Computed values

Within HSE06 with spin-orbit coupling, LaBiOSeS in P4/nmm is found to have a calculated band gap E<sub>g</sub> of 0.69 eV. As measured, it has a band gap of 0.5 eV (polycrystal, diffuse reflectance).
AlRuVO5 in P4/nmm was studied in r2SCAN+U, where its calculated band gap E<sub>g</sub> equals 1.04 eV.
Ba2Y2S5 in P21/m was studied in HSE06, where its calculated band gap E<sub>g</sub> equals 2.18 eV.
orthorhombic lanthanum molybdenum oxide LaMoO<sub>3</sub> in No. 62 was studied in HSE06, where its calculated band gap E<sub>g</sub> equals 2.56 eV.
rhombohedral AlBBeN<sub>2</sub>O in No. 160 was studied in HSE06, where its calculated band gap E<sub>g</sub> equals 6.66 eV.
Within r2SCAN+U, monoclinic lithium manganese fluoride LiMnF<sub>4</sub> in No. 14 is found to have a calculated band gap E<sub>g</sub> of 1.97 eV.
monoclinic scandium indium sulfide ScIn<sub>3</sub>S<sub>6</sub> in No. 11 was studied in r2SCAN+rVV10, where its calculated band gap E<sub>g</sub> equals 1.74 eV.